Sc2TaNbO8 [No. 3], +6.75% shear strain between [010] and [100] by DFT-LDA → mean electron mass 2.08 electron masses
FeCoNi2 [No. 166], -1% biaxial strain in the (0001) plane by r2SCAN meta-GGA → density of states within about 0.2 eV of the Fermi level 0.865 states/eV per atom, mean Fermi velocity 3.653 10⁵ m/s, spin polarisation near the Fermi level -70.09 %, largest spin moment on one atom 2.755 μB
Cd2SeTe [P-3m1] by PBE+D3(BJ) (remark: doubtful: it includes the strain energy of another functional's geometry) → energy of formation -0.37 eV per atom
rock-salt lanthanum monotelluride by LAK → volume 35.9 Å³ per atom [measured: volume = 33.11 Å³/atom (diffraction)]
Cs5NaSe3 [No. 189], on the lattice of Rb5NaSe3 by DFT (PBEsol) → mean distance to the nearest neighbour 3.150 Å, mean distance from the Cs site to its first shell of neighbours 3.580 Å
TaNbW2S8 [P1] by r²SCAN+D3(BJ) → lattice constant a 3.252 Å, lattice constant b 5.646 Å, lattice constant c 12.64 Å, density 6.646 g/cm³, mean distance to the nearest neighbour 2.418 Å, shortest distance from Ta to its first shell of neighbours 2.440 Å
Ti2CrCN2 [No. 156], on the lattice of Ti2HfCN2 by DFT (PBE) → resistivity times mean free path, ρλ (along c) 28.43 10⁻¹⁶ Ω m²
Fe2CoNiB2 [No. 42] by revPBE → density of states within about 0.2 eV of the Fermi level 0.907 states/eV per atom, spin polarisation near the Fermi level -31.25 %, largest spin moment on one atom 1.807 μB